DFT results

We ran MACE-MPA-0+D3(BJ) (machine-learned potential) on rhombohedral Ag2TaNbO6 (R-3, no. 148) and found that its compression modulus is 180 GPa.
We ran PBEsol on rhombohedral MgZnSn2O6 (R3, no. 146) (remark: without LO-TO splitting) and found that its highest optical phonon frequency at Γ is 610 1/cm.
We ran PBEsol on orthorhombic TiFeO3 (Cmcm, no. 63) and found that its crystal density is 5.298 g/cm³, its average nearest-neighbor distance is 1.991 Å, its a-axis lattice constant is 2.851 Å, its cell length b is 9.326 Å, its cell length c is 7.153 Å and its shortest Fe–X distance (X any atom) is 2.083 Å. When TiFeO3 (ilmenite, R-3) is measured, the density is 4.79 g/cm³ (given as relative density).
We ran PBE on hexagonal TaSiC2 (P6_3mc, no. 186) (remark: doubtful: it includes the strain energy of another functional's geometry) and found that its E_f is 0.08 eV atom⁻¹.
When tetragonal WFePtNi (P4mm, no. 99) is calculated with PET-OMat-S (machine-learned potential) (remark: without LO-TO splitting), the highest optical phonon frequency at Γ is 240 1/cm.
When tetragonal BiOBr (P4/nmm) (+2.4% biaxial strain in the (001) plane) is calculated with MACE-MPA-0+D3(BJ) (machine-learned potential), the strain energy per atom is 10.47 meV per atom and the avg. in-plane stress (+ = tension) is 3.310 GPa.
When orthorhombic GeSi5 (Imm2, no. 44) (shear strain of +1.2% between the [100] and [001] directions) is calculated with PBE (remark: doubtful), the effective mass of electrons is 0.27 mₑ.
We ran PBEsol on NiAs-type SnCu and found that its density of states N(E) averaged over approximately EF ± 0.2 eV is 0.327 states/eV per atom and its average band velocity magnitude at EF is 11.64 10⁵ m/s.
When orthorhombic Sc2InGaN4 (Pmm2, no. 25) is calculated with LDA (remark: doubtful), the hole effective mass (harmonic mean over directions) is 0.601 mₑ.
When cubic ZrS2 (Fm-3m, no. 225) is calculated with r2SCAN, the crystal density is 4.213 g/cm³, the average nearest-neighbor distance is 2.709 Å, the a-axis lattice constant is 6.256 Å and the mean distance d_avg of the 4 nearest atoms from the S site is 2.709 Å. When ZrS2 (C6 (CdI2 type), P-3m1) is measured, the density is 3.87 g/cm³ (298 K).
When Cs2Rb2Cl3Br (P4mm) (-0.8% biaxial strain in the (100) plane) is calculated with B3LYP, the calculated lowest direct bandgap is 6.182 eV.
We ran r2SCAN on monoclinic Ba2LaNbO6 (C2/m, no. 12) (-0.8% biaxial strain parallel to (010)) and found that its atomic volume is 16.0 Å³ per atom. In experiments on unstrained Ba2LaNbO6 (C2/m), the volume is 16.10 Å³/atom (diffraction).
We ran PBEsol on rhombohedral ZrTaC2 (R-3m, no. 166) and found that its atomic volume is 11.7 Å³ per atom.
When CrVAs2 (P-3m1) is calculated with PET-OMat-S (machine-learned potential), the lowest zone-center optical phonon frequency (negative if imaginary) is 178.3 1/cm.
We ran PBE on trigonal CuFeOS (P3m1, no. 156) (with the lattice vectors of CuFeOSe) and found that its density of states N(E) averaged over approximately EF ± 0.2 eV is 0.690 states/eV per atom, its average band velocity magnitude at EF is 1.634 10⁵ m/s, its spin polarization near EF is -48.68 % and its highest spin magnetic moment among all atomic sites is 3.387 μ_B.
We ran PBE on a sheet of MoReS4 (+0.8% biaxial strain in its plane) and found that its average nearest-neighbor distance is 2.396 Å, its thickness t measured between outermost atomic centres is 3.229 Å, its shortest Mo nearest-neighbour distance is 2.407 Å and its longest center-to-vertex distance in the Mo coordination polyhedron is 2.470 Å.
When orthorhombic Mg3SnSe2Te2 (Pmmm, no. 47) (ε_[001] = +1.5%, uniaxial) is calculated with r2SCAN, the a-axis lattice constant is 4.082 Å, the cell length b is 5.973 Å, the cell length c is 8.376 Å, the crystal density is 4.917 g/cm³, the average nearest-neighbor distance is 2.882 Å and the shortest Mg nearest-neighbour distance is 2.812 Å.
We ran GLLB-SC on Pb2HfGeN4 (Cm) (+3% uniaxial strain along [100]) and found that its calculated lowest direct bandgap is 3.751 eV.
We ran LDA on Cd4SnS6 (Cc) and found that its calculated lowest direct bandgap is 0.953 eV.
We ran r2SCAN on CaCoF5 (C2/c) and found that its highest spin magnetic moment among all atomic sites is 3.230 μ_B.
When tetragonal CoRu (P4/nmm, no. 129) is calculated with PBEsol, the total magnetic moment per atom is 0.60 μB/atom.
We ran PBEsol on Pt3NiGeSi3 (Pm) (at 2.5 GPa) and found that its longest center-to-vertex distance in the Ni coordination polyhedron is 2.890 Å and its (V − V0)/V0 is -1.280 %.
When BaMg14Ga (Amm2) (+0.5% biaxial strain in the (010) plane) is calculated with PET-OMat-S (machine-learned potential), the strain energy per atom is 0.212 meV per atom and the avg. in-plane stress (+ = tension) is 0.277 GPa.
We ran LDA on orthorhombic Sc7GaN8 (Cmmm, no. 65) and found that its atomic volume is 10.7 Å³ per atom.